1. cubic Rb2FeCoF6 (space group Fm-3m): r2SCAN meta-GGA total magnetic moment per atom 0.70 μ_B/atom
2. monoclinic CoPtGeSi (space group P2_1): PET-OMat-S (machine-learned potential) (remark: without LO-TO splitting) highest optical phonon frequency at Γ 375 1/cm
3. orthorhombic Tl2Ga2SeTe3 (space group Cmmm): DFT (PBE) hole effective mass m_h* harmonically averaged over directions 0.546 m0, ΔE vs. Fmm2 order -0.295 meV atom⁻¹
4. GaS, 2D form: HSE06@PBE calculated band gap 3.35 eV
5. trigonal CrFeSTe (space group P3m1): DFT (PBEsol) formation energy -0.15 eV/atom
6. cubic spinel CuRh2O4, (001) in-plane biaxial strain of +1%: DFT (PBEsol) total magnetic moment per atom 0.11 μ_B/atom
7. rhombohedral Hf2Zr2N3 (space group R3m), under biaxial strain of +1.6% in the (0001) plane, other dimensions fixed: DFT (PBE) near-Fermi-level density of states (DOS, window half-width ≈ 0.2 eV) 0.663 states/eV per atom, strain energy 10.15 meV atom⁻¹, average in-plane normal stress (+ tensile, − compressive) 7.161 GPa
8. Mo3Nb2VS12, 2D form, -3% equibiaxial in-plane strain: GFN1-xTB (tight binding) near-Fermi-level density of states (DOS, window half-width ≈ 0.2 eV) 0.729 states/eV per atom, strain energy 15.31 meV atom⁻¹, average in-plane stress (tensile positive) -2.984 N/m
9. GeSi5N8 (space group Pm), -1.2% biaxial strain in the (001) plane: HSE06@PBE calculated minimum vertical band gap 5.691 eV
10. LaYS3 (space group P3m1), +1.2% uniaxial strain along [0001]: DFT (PBE) cell volume per atom 25.3 Å³/atom
11. monoclinic GeSiO4 (space group P2_1/c), uniaxial strain ε = +1% along [100]: GW (G0W0 from PBE) calculated minimum vertical band gap 5.136 eV
12. AuSbO2 (space group R-3m): DFT-LDA cell volume per atom 16.6 Å³/atom
13. rhombohedral SnGeCS (space group R3m), under 4 GPa pressure: DFT (PBEsol) lattice parameter a 3.985 Å, unit cell dimension c 15.63 Å, calculated density 5.457 g/cc, mean nearest-neighbour (NN) spacing 2.171 Å, distance from carbon to the closest atom in its first coordination shell 2.017 Å, distance from C to its farthest first-shell neighbor 2.017 Å
14. hexagonal Ca3ZnO4 (space group P-6m2): DFT (PBE) electron effective mass 0.40 m0
15. tetragonal TiVMnFe (space group P4mm): LAK Fermi-surface average of v_F 4.411 10⁵ m/s
16. rhombohedral AlBN2 (space group R3m): WC hole effective mass m_h* harmonically averaged over directions 0.671 m0
17. WC-type VN (space group P-6m2): LDA+SOC Fermi-surface average of v_F 2.380 10⁵ m/s
18. trigonal In3Al3N5P (space group P3m1), (0001) in-plane biaxial strain of +1.6%: PET-OMAD-S (machine-learned potential) cell volume per atom 14.3 Å³/atom
19. monoclinic WSMoO9 (space group P2/m): PET-OMat-S (machine-learned potential) Hill shear modulus 118.7 GPa, E_Hill 283.5 GPa
20. HfTaSe4, 2D form, uniaxial strain of +2% in the sheet plane, transverse to the shortest primitive vector: DFT (PBEsol) work function 4.93 eV
21. hexagonal TaWN2 (space group P-6m2), with the lattice vectors of TaNbN2: TPSS near-Fermi-level density of states (DOS, window half-width ≈ 0.2 eV) 0.451 states/eV per atom, Fermi-surface average of v_F 5.128 10⁵ m/s
22. cubic BaSrHfGeO6 (space group F-43m): MACE-MPA-0 (machine-learned potential) aggregate compressional wave velocity V_P 6.329 km/s, aggregate shear-wave velocity V_S 3.686 km/s, Θ_D (elastic) 516.9 K
23. orthorhombic CeNi4Si (space group Cmmm), (001) in-plane biaxial strain of -1.5%: SevenNet-l3i5 (machine-learned potential) cell volume per atom 13.6 Å³/atom
24. D022 TaPd3 (space group I4/mmm): MACE-MPA-0 (machine-learned potential) formation energy -0.49 eV/atom [experiment: formation enthalpy -144.4 kJ/mol, or -0.3742 eV/atom (direct synthesis calorimetry at 1473 K)]
25. V2MnFe (space group P4/mmm): DFT-LDA total magnetic moment per atom 0.10 μ_B/atom
26. monoclinic NaH2PO3Te (space group Cm): r2SCAN meta-GGA calculated minimum vertical band gap 3.411 eV
27. ZrTl (space group P4/nmm), on the lattice of ZrAg: LDA (VWN) near-Fermi-level density of states (DOS, window half-width ≈ 0.2 eV) 1.109 states/eV per atom, Fermi-surface average of v_F 3.028 10⁵ m/s
28. monoclinic WCrO6 (space group P2_1/m), (001) in-plane biaxial strain of +2%: DFT-LDA hole effective mass m_h* harmonically averaged over directions 1.825 m0
29. tetragonal RhPtAl2 (space group P4/mmm), (001) in-plane biaxial strain of -0.75%: PET-MAD-S 1.6 (machine-learned potential) strain energy 0.937 meV atom⁻¹, average in-plane normal stress (+ tensile, − compressive) -1.330 GPa
30. monoclinic MoCrSe6 (space group Pm): rVV10 calculated band gap 0.00 eV
31. tetragonal PbGeC2 (space group P-4m2), uniaxial strain ε = +2% along [110]: PBE+D3 frequency of the lowest Γ-point optical mode (negative values denote imaginary frequencies) 139.8 1/cm
32. tetragonal GeTiO4 (space group P-42_1m): GLLB-SC (remark: doubtful: the differences between the cells may be largely numerical noise or rounding) electron effective mass 1.94 m0